Computed values

We ran a learned potential, harmonic, on a structure that the potential relaxed and DFT didn't on Hg2Nb2O7 (Fd-3m) and found that its lowest zone-center optical phonon frequency (MLIP, imaginary shown as negative) is -140 1/cm, its highest Γ-point phonon frequency without LO-TO splitting (machine-learning potential) is 898 1/cm, its lowest phonon frequency at cell-doubling wavevectors from a machine-learning potential (negative if imaginary) is -111 1/cm, its wavenumber of the largest imaginary mode from a machine-learned force field (written as negative, 0 if absent) is -140 1/cm and its maximum phonon frequency (machine-learning potential) is 914 1/cm.

We ran a learned potential, harmonic, on a structure that the potential relaxed and DFT didn't on KCu3S2 (P-3m1) (element: K) and found that its lowest zone-center optical phonon frequency (MLIP, imaginary shown as negative) is 70 1/cm, its highest Γ-point phonon frequency without LO-TO splitting (machine-learning potential) is 435 1/cm, its lowest phonon frequency at cell-doubling wavevectors from a machine-learning potential (negative if imaginary) is 39 1/cm, its wavenumber of the largest imaginary mode from a machine-learned force field (written as negative, 0 if absent) is 0 1/cm, its maximum phonon frequency (machine-learning potential) is 443 1/cm and its average vibrational frequency calculated with a machine-learned force field is 174 1/cm.

When NaCu3Se2 (P-3m1) (element: Cu) is calculated with PET-OMAD, harmonic (on a structure that the potential relaxed and DFT didn't), the lowest zone-center optical phonon frequency (MLIP, imaginary shown as negative) is 42 1/cm, the highest Γ-point phonon frequency without LO-TO splitting (machine-learning potential) is 345 1/cm, the lowest phonon frequency at cell-doubling wavevectors from a machine-learning potential (negative if imaginary) is 29 1/cm, the wavenumber of the largest imaginary mode from a machine-learned force field (written as negative, 0 if absent) is 0 1/cm, the maximum phonon frequency (machine-learning potential) is 349 1/cm and the average vibrational frequency calculated with a machine-learned force field is 133 1/cm.

When NiBeAs (F-43m) (element: Be) is calculated with a learned potential, harmonic, on a structure that the potential relaxed and DFT didn't, the lowest zone-center optical phonon frequency (MLIP, imaginary shown as negative) is 236 1/cm, the highest Γ-point phonon frequency without LO-TO splitting (machine-learning potential) is 319 1/cm, the lowest phonon frequency at cell-doubling wavevectors from a machine-learning potential (negative if imaginary) is 59 1/cm, the wavenumber of the largest imaginary mode from a machine-learned force field (written as negative, 0 if absent) is 0 1/cm, the maximum phonon frequency (machine-learning potential) is 377 1/cm and the average vibrational frequency calculated with a machine-learned force field is 237 1/cm.

When Mg2InB3 (P-6m2) (element: In, at: M) is calculated with a learned potential, harmonic, on a structure that the potential relaxed and DFT didn't, the lowest zone-center optical phonon frequency (MLIP, imaginary shown as negative) is -97 1/cm, the highest Γ-point phonon frequency without LO-TO splitting (machine-learning potential) is 720 1/cm, the lowest phonon frequency at cell-doubling wavevectors from a machine-learning potential (negative if imaginary) is -97 1/cm, the wavenumber of the largest imaginary mode from a machine-learned force field (written as negative, 0 if absent) is -97 1/cm, the maximum phonon frequency (machine-learning potential) is 847 1/cm and the softest M-point phonon frequency from a machine-learned force field (MLFF, imaginary given as negative) is 32 1/cm.

We ran PET-MAD, harmonic (on a structure that the potential relaxed and DFT didn't) on Ba3Zr2Te2S5 (I4/mmm) and found that its lowest zone-center optical phonon frequency (MLIP, imaginary shown as negative) is 30 1/cm, its highest Γ-point phonon frequency without LO-TO splitting (machine-learning potential) is 366 1/cm, its lowest phonon frequency at cell-doubling wavevectors from a machine-learning potential (negative if imaginary) is -46 1/cm, its wavenumber of the largest imaginary mode from a machine-learned force field (written as negative, 0 if absent) is -46 1/cm and its maximum phonon frequency (machine-learning potential) is 433 1/cm.

We ran a learned potential, harmonic, on a structure that the potential relaxed and DFT didn't on TaNiH3 (Cmcm) (element: H) and found that its lowest zone-center optical phonon frequency (MLIP, imaginary shown as negative) is 102 1/cm, its highest Γ-point phonon frequency without LO-TO splitting (machine-learning potential) is 1389 1/cm, its lowest phonon frequency at cell-doubling wavevectors from a machine-learning potential (negative if imaginary) is 58 1/cm, its wavenumber of the largest imaginary mode from a machine-learned force field (written as negative, 0 if absent) is 0 1/cm, its maximum phonon frequency (machine-learning potential) is 1427 1/cm and its average vibrational frequency calculated with a machine-learned force field is 734 1/cm.

When SrInGaTe4 (I-4) (element: Sr) is calculated with PET-MAD, harmonic (on a structure that the potential relaxed and DFT didn't), the lowest zone-center optical phonon frequency (MLIP, imaginary shown as negative) is 53 1/cm, the highest Γ-point phonon frequency without LO-TO splitting (machine-learning potential) is 206 1/cm, the lowest phonon frequency at cell-doubling wavevectors from a machine-learning potential (negative if imaginary) is 30 1/cm, the wavenumber of the largest imaginary mode from a machine-learned force field (written as negative, 0 if absent) is 0 1/cm, the maximum phonon frequency (machine-learning potential) is 217 1/cm and the average vibrational frequency calculated with a machine-learned force field is 105 1/cm.

When Ba3Ge4 (Immm) is calculated with a learned potential, harmonic, on a structure that the potential relaxed and DFT didn't, the lowest zone-center optical phonon frequency (MLIP, imaginary shown as negative) is -32 1/cm, the highest Γ-point phonon frequency without LO-TO splitting (machine-learning potential) is 224 1/cm, the lowest phonon frequency at cell-doubling wavevectors from a machine-learning potential (negative if imaginary) is -69 1/cm, the wavenumber of the largest imaginary mode from a machine-learned force field (written as negative, 0 if absent) is -69 1/cm and the maximum phonon frequency (machine-learning potential) is 225 1/cm.

We ran PET-MAD, harmonic (on a structure that the potential relaxed and DFT didn't) on SrIn6 (Cmmm) (element: Sr) and found that its lowest zone-center optical phonon frequency (MLIP, imaginary shown as negative) is -4 1/cm, its highest Γ-point phonon frequency without LO-TO splitting (machine-learning potential) is 164 1/cm, its lowest phonon frequency at cell-doubling wavevectors from a machine-learning potential (negative if imaginary) is -8 1/cm, its wavenumber of the largest imaginary mode from a machine-learned force field (written as negative, 0 if absent) is -8 1/cm and its maximum phonon frequency (machine-learning potential) is 171 1/cm.

We ran a learned potential, harmonic, on a structure that the potential relaxed and DFT didn't on Sc3OsC4 (Immm) and found that its lowest zone-center optical phonon frequency (MLIP, imaginary shown as negative) is 188 1/cm, its highest Γ-point phonon frequency without LO-TO splitting (machine-learning potential) is 1073 1/cm, its lowest phonon frequency at cell-doubling wavevectors from a machine-learning potential (negative if imaginary) is -22 1/cm, its wavenumber of the largest imaginary mode from a machine-learned force field (written as negative, 0 if absent) is -28 1/cm and its maximum phonon frequency (machine-learning potential) is 1073 1/cm.

We ran a learned potential, harmonic, on a structure that the potential relaxed and DFT didn't on Y2ZrO5 (C2/c) and found that its lowest zone-center optical phonon frequency (MLIP, imaginary shown as negative) is 84 1/cm, its highest Γ-point phonon frequency without LO-TO splitting (machine-learning potential) is 751 1/cm, its lowest phonon frequency at cell-doubling wavevectors from a machine-learning potential (negative if imaginary) is -70 1/cm, its wavenumber of the largest imaginary mode from a machine-learned force field (written as negative, 0 if absent) is -70 1/cm and its maximum phonon frequency (machine-learning potential) is 761 1/cm.

We ran a learned potential, harmonic, on a structure that the potential relaxed and DFT didn't on NaCa4B3O9 (C2) and found that its lowest zone-center optical phonon frequency (MLIP, imaginary shown as negative) is 108 1/cm, its highest Γ-point phonon frequency without LO-TO splitting (machine-learning potential) is 1312 1/cm, its lowest phonon frequency at cell-doubling wavevectors from a machine-learning potential (negative if imaginary) is 69 1/cm, its wavenumber of the largest imaginary mode from a machine-learned force field (written as negative, 0 if absent) is 0 1/cm, its maximum phonon frequency (machine-learning potential) is 1419 1/cm and its average vibrational frequency calculated with a machine-learned force field is 477 1/cm.

We ran a learned potential, harmonic, on a structure that the potential relaxed and DFT didn't on AgBe3AlS5 (R3m) and found that its lowest zone-center optical phonon frequency (MLIP, imaginary shown as negative) is -21 1/cm, its highest Γ-point phonon frequency without LO-TO splitting (machine-learning potential) is 642 1/cm, its lowest phonon frequency at cell-doubling wavevectors from a machine-learning potential (negative if imaginary) is -22 1/cm, its wavenumber of the largest imaginary mode from a machine-learned force field (written as negative, 0 if absent) is -22 1/cm and its maximum phonon frequency (machine-learning potential) is 674 1/cm.

We ran a learned potential, harmonic, on a structure that the potential relaxed and DFT didn't on Lu5YCu4 (P4/mmm) (element: Y) and found that its lowest zone-center optical phonon frequency (MLIP, imaginary shown as negative) is 36 1/cm, its highest Γ-point phonon frequency without LO-TO splitting (machine-learning potential) is 140 1/cm, its lowest phonon frequency at cell-doubling wavevectors from a machine-learning potential (negative if imaginary) is 18 1/cm, its wavenumber of the largest imaginary mode from a machine-learned force field (written as negative, 0 if absent) is 0 1/cm, its maximum phonon frequency (machine-learning potential) is 165 1/cm and its average vibrational frequency calculated with a machine-learned force field is 99 1/cm.

We ran a learned potential, harmonic, on a structure that the potential relaxed and DFT didn't on KNaIn2Se4 (I422) (element: Na) and found that its lowest zone-center optical phonon frequency (MLIP, imaginary shown as negative) is 41 1/cm, its highest Γ-point phonon frequency without LO-TO splitting (machine-learning potential) is 244 1/cm, its lowest phonon frequency at cell-doubling wavevectors from a machine-learning potential (negative if imaginary) is 26 1/cm, its wavenumber of the largest imaginary mode from a machine-learned force field (written as negative, 0 if absent) is 0 1/cm, its maximum phonon frequency (machine-learning potential) is 246 1/cm and its average vibrational frequency calculated with a machine-learned force field is 124 1/cm.

When BeB2 (Fmm2) is calculated with PET-MAD, harmonic (on a structure that the potential relaxed and DFT didn't), the lowest zone-center optical phonon frequency (MLIP, imaginary shown as negative) is 476 1/cm, the highest Γ-point phonon frequency without LO-TO splitting (machine-learning potential) is 954 1/cm, the lowest phonon frequency at cell-doubling wavevectors from a machine-learning potential (negative if imaginary) is -136 1/cm and the wavenumber of the largest imaginary mode from a machine-learned force field (written as negative, 0 if absent) is -136 1/cm.

We ran a learned potential, harmonic, on a structure that the potential relaxed and DFT didn't on RuIrSb2 (P21/m) (element: Sb) and found that its lowest zone-center optical phonon frequency (MLIP, imaginary shown as negative) is 71 1/cm, its highest Γ-point phonon frequency without LO-TO splitting (machine-learning potential) is 244 1/cm, its lowest phonon frequency at cell-doubling wavevectors from a machine-learning potential (negative if imaginary) is 53 1/cm, its wavenumber of the largest imaginary mode from a machine-learned force field (written as negative, 0 if absent) is 0 1/cm, its maximum phonon frequency (machine-learning potential) is 259 1/cm and its average vibrational frequency calculated with a machine-learned force field is 155 1/cm.

We ran a learned potential, harmonic, on a structure that the potential relaxed and DFT didn't on ScBO3 (C2/c) and found that its lowest zone-center optical phonon frequency (MLIP, imaginary shown as negative) is 72 1/cm, its highest Γ-point phonon frequency without LO-TO splitting (machine-learning potential) is 1279 1/cm, its lowest phonon frequency at cell-doubling wavevectors from a machine-learning potential (negative if imaginary) is 52 1/cm, its wavenumber of the largest imaginary mode from a machine-learned force field (written as negative, 0 if absent) is 0 1/cm, its maximum phonon frequency (machine-learning potential) is 1288 1/cm and its average vibrational frequency calculated with a machine-learned force field is 549 1/cm.

When AgReO4 (I41/amd) is calculated with a learned potential, harmonic, on a structure that the potential relaxed and DFT didn't, the lowest zone-center optical phonon frequency (MLIP, imaginary shown as negative) is -55 1/cm, the highest Γ-point phonon frequency without LO-TO splitting (machine-learning potential) is 995 1/cm, the lowest phonon frequency at cell-doubling wavevectors from a machine-learning potential (negative if imaginary) is -24 1/cm, the wavenumber of the largest imaginary mode from a machine-learned force field (written as negative, 0 if absent) is -55 1/cm and the maximum phonon frequency (machine-learning potential) is 995 1/cm. When AgReO4 (I41/a) is measured, the highest zone-centre phonon is 943 cm⁻¹ (powder, Raman).

When ZrOF2·6H2O (P2/m) is calculated with a learned potential, harmonic, on a structure that the potential relaxed and DFT didn't, the lowest zone-center optical phonon frequency (MLIP, imaginary shown as negative) is 69 1/cm, the highest Γ-point phonon frequency without LO-TO splitting (machine-learning potential) is 3590 1/cm, the lowest phonon frequency at cell-doubling wavevectors from a machine-learning potential (negative if imaginary) is 28 1/cm, the wavenumber of the largest imaginary mode from a machine-learned force field (written as negative, 0 if absent) is 0 1/cm, the maximum phonon frequency (machine-learning potential) is 3600 1/cm and the average vibrational frequency calculated with a machine-learned force field is 1107 1/cm.

We ran PET-OMAD, harmonic (on a structure that the potential relaxed and DFT didn't) on KBa2AsO (P4/mmm) (element: Ba) and found that its lowest zone-center optical phonon frequency (MLIP, imaginary shown as negative) is -28 1/cm, its highest Γ-point phonon frequency without LO-TO splitting (machine-learning potential) is 324 1/cm, its lowest phonon frequency at cell-doubling wavevectors from a machine-learning potential (negative if imaginary) is -44 1/cm, its wavenumber of the largest imaginary mode from a machine-learned force field (written as negative, 0 if absent) is -44 1/cm and its maximum phonon frequency (machine-learning potential) is 352 1/cm.

We ran a learned potential, harmonic, on a structure that the potential relaxed and DFT didn't on Ca6BiAsN2 (P4/mmm) and found that its lowest zone-center optical phonon frequency (MLIP, imaginary shown as negative) is 38 1/cm, its highest Γ-point phonon frequency without LO-TO splitting (machine-learning potential) is 432 1/cm, its lowest phonon frequency at cell-doubling wavevectors from a machine-learning potential (negative if imaginary) is 4 1/cm, its wavenumber of the largest imaginary mode from a machine-learned force field (written as negative, 0 if absent) is 0 1/cm, its maximum phonon frequency (machine-learning potential) is 495 1/cm and its average vibrational frequency calculated with a machine-learned force field is 212 1/cm.

When Ti3RhH4 (P4/mmm) is calculated with a learned potential, harmonic, on a structure that the potential relaxed and DFT didn't, the lowest zone-center optical phonon frequency (MLIP, imaginary shown as negative) is 129 1/cm, the highest Γ-point phonon frequency without LO-TO splitting (machine-learning potential) is 1393 1/cm, the lowest phonon frequency at cell-doubling wavevectors from a machine-learning potential (negative if imaginary) is 57 1/cm, the wavenumber of the largest imaginary mode from a machine-learned force field (written as negative, 0 if absent) is 0 1/cm, the maximum phonon frequency (machine-learning potential) is 1416 1/cm and the average vibrational frequency calculated with a machine-learned force field is 747 1/cm.